Na4AgCoO4 [Pmn21] by PBE+U -> maximum local spin moment 2.930 μB
Ru2V2SrO9 [Cmc21] by r²SCAN -> maximum local spin moment 0.690 μB
NiNaKF4 [Fmm2], +2% biaxial strain in the (110) plane, other dimensions held by GGA-PBE -> maximum local spin moment 1.592 μB, energy difference ΔE with respect to the unstrained lattice 2.643 meV/atom, average in-plane stress (σxx + σyy)/2 (tensile > 0) 1.840 GPa
FeCs3F6 [Fm-3m] by PBE+U -> maximum local spin moment 4.420 μB
Cr4AlCuS8 [F-43m], -1% biaxial strain in the (111) plane by GGA-PBEsol -> maximum local spin moment 2.833 μB, energy difference ΔE with respect to the unstrained lattice 2.065 meV/atom, average in-plane stress (σxx + σyy)/2 (tensile > 0) -1.813 GPa; vs expt.: unstrained Cr4AlCuS8 (F-43m): ordered moment 2.2 μB (for Cr, 2 K, powder neutron diffraction)
CrF2 [P21/c], +0.75% uniaxial strain along [100] by GGA-PBEsol -> maximum local spin moment 3.462 μB, energy difference ΔE with respect to the unstrained lattice 0.021 meV/atom, tension-positive uniaxial stress 0.271 GPa; vs expt.: unstrained CrF2 (distorted rutile, P21/c): ordered moment 3.96 μB (for Cr)
WCrO6 [P4/mmm], -1% biaxial strain in the (001) plane by WC (remark: doubtful) -> maximum local spin moment 0.123 μB
MgCoO2 [P3m1] by vdW-DF2 (remark: not the ground state) -> maximum local spin moment 2.583 μB
NiBa2Se3O9 [P-1] by PBE+U -> maximum local spin moment 1.800 μB
FePS3, sheet by GGA-PBE -> maximum local spin moment 3.400 μB
Rh3EuGe2 [Imma] by PBE+U -> maximum local spin moment 6.710 μB
AlNiY3S7 [P63] by GGA-PBE (remark: not the ground state; doubtful) -> maximum local spin moment 0.036 μB